Calculated properties

| formula | symmetry | system | theory | remark | result | experiment |
|---|---|---|---|---|---|---|
| B4 Co3 Fe1 | Pm | -1.5% uniaxial deformation along [010] | PBEsol | - | lattice parameter a 3.916 Å; length of lattice vector b 2.981 Å; length of lattice vector c 5.160 Å; density 7.605 g/cm³; average nearest-neighbor distance ⟨d$_{NN}$⟩ 1.948 Å; d$_{min}$(Fe–first shell) 2.088 Å | - |
| Ag1 Au1 Ga2 | Cmcm | - | r2SCAN | - | D(E) averaged from about 0.2 eV below to about 0.2 eV above E$_{F}$ 0.292 states/eV per atom | - |
| ordered Si$_{0.5}$Ge$_{0.375}$Sn$_{0.125}$ | Amm2 | at 1 gigapascals | PBEsol | - | mean atomic volume 22.5 A^3/atom | - |
| Lu1 Ru1 | Pm-3m | in the ScRu lattice | r2SCAN | - | bulk modulus 213 GPa | - |
| Fe1 Mn4 Ta5 | P4/mmm | at 16 gigapascals | PBEsol+SOC | - | calculated E$_{gap}$ 0.00 eV | - |
| Mo2W2S7Te | P3m1 | -0.8% uniaxial strain along [11-20] | GFN1-xTB (tight binding) | - | hole effective mass m$_{h}$* harmonically averaged over directions 0.732 m0 | - |
| Mo1 Se4 Te2 W2 | P3m1 | +1.5% biaxial strain parallel to (0001) | SevenNet-0+D3(BJ) (machine-learned potential) | - | ΔE vs. the undeformed cell 5.908 meV per atom; average in-plane normal stress (+ tensile, − compressive) 2.841 GPa | - |
| C16H10ZnN4O2 | P-1 | +2.4% uniaxial strain along [100], other dimensions held | GAM | doubtful | hole effective mass m$_{h}$* harmonically averaged over directions 3.440 m0 | - |
| Mo1 Nb1 S6 W1 | P3m1 | +3% uniaxial deformation along [11-20] | GFN1-xTB (tight binding) | doubtful: it relaxed to a cell whose proportions differ from the given one's by over 8% | D(E) averaged from about 0.2 eV below to about 0.2 eV above E$_{F}$ 0.508 states/eV per atom; ΔE vs. the undeformed cell 6.436 meV per atom; σ (uniaxial, tension positive) 3.884 GPa | - |
| C2H5N3O3 | Cc | - | r2SCAN+D3(BJ) | - | mean atomic volume 8.1 A^3/atom | volume = 8.42 Å³/atom (77 K, diffraction) |
| As2 Ga5 N2 P1 | R3m | (0001) biaxial strain, ε$_{∥}$ = -2.4%, ε$_{⊥}$ = 0 | PBEsol | - | D(E) averaged from about 0.2 eV below to about 0.2 eV above E$_{F}$ 0.051 states/eV per atom; ΔE vs. the undeformed cell 14.21 meV per atom; average in-plane normal stress (+ tensile, − compressive) -5.732 GPa | - |
| Ba1 H1 N1 Sr1 | Cm | +2% biaxial strain parallel to (010) | HSE06@PBE | - | calculated minimum direct band gap 2.881 eV | - |
| Pt5Rh2Al7 | Cmmm | - | PET-OMat-S (machine-learned potential) | - | lowest zone-center optical phonon frequency (negative if imaginary) 12.37 cm^-1 | - |
| Ni5Pt3 | I-4m2 | - | PBEsol | - | total magnetic moment per atom 0.56 Bohr magnetons per atom | - |
| Co4 Cu1 Mn1 Sn2 | P4/mmm | - | HSE06 | doubtful: the cell isn't fully relaxed | total magnetic moment per atom 1.35 Bohr magnetons per atom | - |
| Mg1 Pd2 Zr1 | Cmmm | - | PET-OMAD-S (machine-learned potential) | - | E$_{form}$ -0.68 eV per atom | - |